Simulation summary

Task: estimate the r²SCAN result for Au₄CuIn₂Sn (Pmm2, no. 25).
Answer: lattice parameter a 3.531 angstrom, b-axis lattice constant 4.285 angstrom, c lattice constant 10.58 angstrom, theoretical density 12.45 g/cm3, average nearest-neighbor distance ⟨dNN⟩ 2.764 angstrom and shortest In–neighbor distance in the first coordination shell 2.648 angstrom

Task: estimate the PBE+D3(BJ) result for PtS₄Sn (P2/m, no. 10).
Answer: lattice parameter a 5.300 angstrom, b-axis lattice constant 3.628 angstrom, c lattice constant 6.251 angstrom, theoretical density 6.107 g/cm3, average nearest-neighbor distance ⟨dNN⟩ 2.428 angstrom and cell angle beta (conventional cell) 90.78 deg

Q: What does GGA-PBEsol give for Li₂NbO₇SrTa (I4mm, no. 107)?
A: The lattice parameter a is 3.947 angstrom, the c lattice constant is 18.08 angstrom, the theoretical density is 5.746 g/cm3 and the average nearest-neighbor distance ⟨dNN⟩ is 2.028 angstrom.

Q: What does GGA-PBE give for As₂GaIn₃P₂ (Cm, no. 8) (-1% equibiaxial strain in (001))?
A: The lattice parameter a is 13.88 angstrom, the b-axis lattice constant is 4.168 angstrom, the c lattice constant is 7.353 angstrom, the theoretical density is 4.956 g/cm3, the average nearest-neighbor distance ⟨dNN⟩ is 2.523 angstrom and the shortest Ga–neighbor distance in the first coordination shell is 2.438 angstrom.

Experimentally, unstrained CSi (4H, P63mc) has a = 3.08 Å (may contain about 1 at% Al, X-ray diffraction). Experimentally, unstrained CSi (mixed 4H and 6H, P63mc) has a density of 3.21 g/cm³ (ceramic, sintered with 1.5 wt% C added, about 0.6 wt% O in powder).
Task: estimate the GGA-PBE result for 4H-CSi (+3.6% equibiaxial strain in (0001)).
Answer: lattice parameter a 3.204 angstrom, c lattice constant 10.06 angstrom, theoretical density 2.977 g/cm3, average nearest-neighbor distance ⟨dNN⟩ 1.906 angstrom, shortest C–neighbor distance in the first coordination shell 1.903 angstrom and maximum first-shell bond length around carbon 1.949 angstrom

Task: estimate the GGA-PBE result for GeHf5N8 (I-4) (+2% biaxial strain in the (001) plane).
Answer: lattice parameter a 7.640 angstrom, c lattice constant 6.597 angstrom, theoretical density 9.291 g/cm3, average nearest-neighbor distance ⟨dNN⟩ 1.984 angstrom, shortest N–neighbor distance in the first coordination shell 1.917 angstrom and maximum first-shell bond length around nitrogen 2.276 angstrom

Q: What does GGA-PBE give for N₃Ti₂Zr (Immm, no. 71)?
A: The lattice parameter a is 3.093 angstrom, the b-axis lattice constant is 4.390 angstrom, the c lattice constant is 9.287 angstrom, the theoretical density is 6.031 g/cm3, the average nearest-neighbor distance ⟨dNN⟩ is 2.141 angstrom and the shortest Zr–neighbor distance in the first coordination shell is 2.195 angstrom.

Measurements on F2Ni (P42/mnm) find a = 4.65, c = 3.083 Å (rutile) and a density of 4.72 g/cm³ (pycnometry in benzene).
Task: estimate the GGA-PBEsol result for rutile F₂Ni.
Answer: lattice parameter a 4.637 angstrom, c lattice constant 3.043 angstrom, theoretical density 4.908 g/cm3 and average nearest-neighbor distance ⟨dNN⟩ 1.984 angstrom

Q: What does GGA-PBE give for Nb2WMo (Pmm2) (-1% biaxial strain in the (001) plane)?
A: The lattice parameter a is 3.195 angstrom, the b-axis lattice constant is 4.521 angstrom, the c lattice constant is 9.271 angstrom, the theoretical density is 11.55 g/cm3, the average nearest-neighbor distance ⟨dNN⟩ is 2.759 angstrom and the shortest Nb–neighbor distance in the first coordination shell is 2.768 angstrom.

Task: estimate the rev-vdW-DF2 result for Mo₃NbS₆Se₆W₂ (P6̄2m, no. 189) (-3% axial strain in the [0001] direction).
Answer: lattice parameter a 5.666 angstrom, c lattice constant 12.16 angstrom, theoretical density 6.950 g/cm3, average nearest-neighbor distance ⟨dNN⟩ 2.478 angstrom, shortest W–neighbor distance in the first coordination shell 2.423 angstrom and maximum first-shell bond length around tungsten 2.423 angstrom

Q: What does rev-vdW-DF2 give for Ge2VSbTe5 (P3m1) (+0.8% biaxial strain in the (0001) plane)?
A: The lattice parameter a is 4.193 angstrom, the c lattice constant is 16.55 angstrom, the theoretical density is 6.298 g/cm3, the average nearest-neighbor distance ⟨dNN⟩ is 2.885 angstrom, the shortest Te–neighbor distance in the first coordination shell is 2.768 angstrom and the maximum first-shell bond length around tellurium is 3.094 angstrom.

Measurements on Al7Au3Lu (R-3c) find a = 7.991 Å (single crystal, 295 K, single-crystal X-ray diffraction).
Task: estimate the GGA-PBE result for Al₇Au₃Lu (R3̄c, no. 167).
Answer: lattice parameter a 8.070 angstrom, c lattice constant 21.06 angstrom, theoretical density 8.007 g/cm3 and average nearest-neighbor distance ⟨dNN⟩ 2.648 angstrom

Task: estimate the GGA-PBE result for ZnHfO3 (R3c) (+1% biaxial strain in the (11-20) plane).
Answer: lattice parameter a 5.359 angstrom, c lattice constant 14.61 angstrom, theoretical density 8.079 g/cm3, average nearest-neighbor distance ⟨dNN⟩ 2.015 angstrom, shortest Hf–neighbor distance in the first coordination shell 2.065 angstrom and maximum first-shell bond length around hafnium 2.146 angstrom

Task: estimate the r²SCAN result for In₂N₄ScY (P3m1, no. 156) (-1.5% equibiaxial strain in (112̄0)).
Answer: lattice parameter a 3.627 angstrom, c lattice constant 10.79 angstrom, theoretical density 5.577 g/cm3, average nearest-neighbor distance ⟨dNN⟩ 2.142 angstrom, shortest In–neighbor distance in the first coordination shell 2.173 angstrom and maximum first-shell bond length around indium 2.200 angstrom

Q: What does GGA-PBEsol give for Ti2N2O (Cmc21)?
A: The lattice parameter a is 10.03 angstrom, the b-axis lattice constant is 5.983 angstrom, the c lattice constant is 5.427 angstrom, the theoretical density is 2.849 g/cm3 and the average nearest-neighbor distance ⟨dNN⟩ is 1.845 angstrom.

Task: estimate the GGA-PBEsol result for GaIn₃P₃Sb (Pm, no. 6).
Answer: lattice parameter a 7.269 angstrom, b-axis lattice constant 4.178 angstrom, c lattice constant 7.306 angstrom, theoretical density 4.989 g/cm3, average nearest-neighbor distance ⟨dNN⟩ 2.501 angstrom and cell angle beta (conventional cell) 109.4 deg